Simulation summary

r2SCAN+rVV10 run on La₄Bi₃Se (P2/c, no. 13) finished: average volume per atom = 34 Å^3/atom
r2SCAN+rVV10 run on K₂PdC₂ (P3̄m1, no. 164) finished: compression modulus = 40 GPa
r2SCAN+rVV10 run on Zr₃AlO (Pm3̄m, no. 221) finished: formation energy per atom = -1.3 eV atom⁻¹
r2SCAN+rVV10 run on AgHg₂BSe₄ (I4̄, no. 82) finished: relative area of the {001} form in the equilibrium morphology = 0.0 %
r2SCAN+rVV10 run on Ag₂PbTe₃ (Immm, no. 71) finished: compression modulus = 58 GPa
the study of doping limits (r2SCAN+rVV10, against HSE06's band edges) run on C₆O₂N₄F₆ (P2₁/c, no. 14) finished: n-type doping limit below the CBM = 1.85 eV, Fermi-level limit for hole doping, measured upward from the top of the valence band = 1.19 eV
DFT-r2SCAN run on Bi₂TiO₅ (Cmc2₁, no. 36), (310) facet finished: IP = 7.0 eV
SCAN run on hafnon (hafnium silicate) finished: mass per unit volume = 7.02 g/cm³ [measured: density 6.97 g/cm³ (hafnon, calculated from X-ray cell, synthetic)]
r2SCAN+rVV10 run on Hf₃Te₄ (C2/m, no. 12) finished: average volume per atom = 26 Å^3/atom
DFT-r2SCAN run on Mn₂₄Ni₅ (C2, no. 5) finished: largest atomic magnetic moment = 3.57 μB, net magnetization = 0.00 T, unsigned degree of spin polarisation at EF = 0.00 %
DFT-r2SCAN run on C15 HfNi₂, (311) facet (remark: on (311), next to Hf and Ni) finished: r2SCAN dissociative adsorption energy of NH₃ (adjacent fragments) = -2.22 eV
DFT-r2SCAN run on Zr₄N (Cmce, no. 64), single silver impurity atom finished: Ag solution enthalpy = 1.36 eV, E_sol(Ag) at the solubility limit = 1.64 eV, volume change per Ag solute atom = -5.5 Å^3
DFT-PBEsol run on Hf₄C₃ (R3̄m, no. 166), (101̄7) facet finished: surface energy per unit area = 2.1 J/m²
r2SCAN+U run on ZnMnTi2O6 (R3) finished: G = 65 GPa, Young's modulus = 175 GPa
DFT-r2SCAN run on hexagonal rhenium diboride finished: average volume per atom = 9 Å^3/atom [measured: volume 9.08 Å³/atom (diffraction)]
r2SCAN+rVV10 run on CuZr₂S₄ (Fd3̄m, no. 227) (remark: with most of the surface rearranged) finished: elongation of the equilibrium morphology = 1, equilibrium crystal shape (ECS) flatness = 1, surface energy weighted by Wulff facet area fractions = 0.877 J/m², nanoparticle formation energy (size 5 nm) = -1.413 eV atom⁻¹
DFT-r2SCAN run on CrRh₅ (Cmmm, no. 65), neutral Rh monovacancy, Rh-rich regime finished: formation energy E_f = 2.0 eV
DFT-r2SCAN run on Cu₁₄ZnIn (P4/mmm, no. 123) finished: magnetic moment = 0.0 μ_B/atom
DFT-r2SCAN run on Ti₃₀V₆C₃₆O (Cm, no. 8), NSP calculation finished: average volume per atom = 10 Å^3/atom
r2SCAN0 run on pyrophanite (manganese titanate) finished: theoretical minimum direct band gap = 4.92 eV, mass per unit volume = 4.68 g/cm³, energy above the lowest-energy combination of other phases = -33 meV/atom [measured: density 4.54 g/cm³ (pyrophanite, specific gravity of mineral)]
DFT-r2SCAN run on YNiSn (Pnma, no. 62), (210) facet, NSP calculation finished: work function Φ = 3.6 eV
r2SCAN+rVV10 run on TlLaHfO₄ (P4/nmm, no. 129), (001) facet finished: depth of the conduction band minimum below the vacuum level in semilocal DFT = 1.76 eV, ionisation energy I at the semilocal level = 4.26 eV
HSE06 with spin-orbit coupling where it matters, at 300 K run on Tl₂CdSnTe₄ (I4̄2m, no. 121) finished: hole density-of-states effective mass (HSE06) = 0.50 m_e
r2SCAN+U run on Li3FeO3 (Pnma) finished: formation energy per atom = -2.0 eV atom⁻¹
DFT-r2SCAN run on HfMoAl (Imma), (100) surface finished: surface energy per unit area = 2.4 J/m²
DFT-HSE06 run on SnSe₂ (tin diselenide) (I4̄2d, no. 122) finished: theoretical band-gap energy = 2.0 eV [measured: SnSe2 (CdI2 type, P-3m1): band gap 1.03 eV (single crystal, 77 K, indirect, forbidden transitions, phonon energy ignored, optical absorption edge)]
r2SCAN+rVV10 run on MgCdSeS (P3m1, no. 156), (112̄0) facet finished: IP = 6.1 eV
r2SCAN+DMFT at 600 K with a fixed double counting run on Co₇Ge (Pmm2, no. 25), double counting: fixed, kelvin: 600 finished: DMFT magnetic-ion character of the band-edge states (lesser of the two edge values, 0 if there is no gap or a broad band defines it) = 0.00 %
DFT-r2SCAN run on YPd₄Au₇ (P1̄, no. 2) finished: compression modulus = 147 GPa
the study of adsorption in BEEF-vdW (on RPBE's structures) run on DyCuIn (F4̄3m, no. 216), (110) facet, slab: large finished: standard deviation of the chlorine adsorption energy over the BEEF-vdW ensemble = 0.18 eV, BEEF-vdW uncertainty in the adsorption energy of OH = 0.27 eV, standard deviation of E_ads(Cl) − E_ads(OH) over the BEEF-vdW ensemble = 0.13 eV
r2SCAN+rVV10 run on La₅Te₅S₂ (C2/m, no. 12) finished: G = 24 GPa, Young's modulus = 62 GPa
DFT-r2SCAN run on Cs₈In₂O₇ (P2₁/c, no. 14), neutral O monovacancy finished: net magnetic moment of the vacancy supercell relative to the pristine supercell = 0.00 μB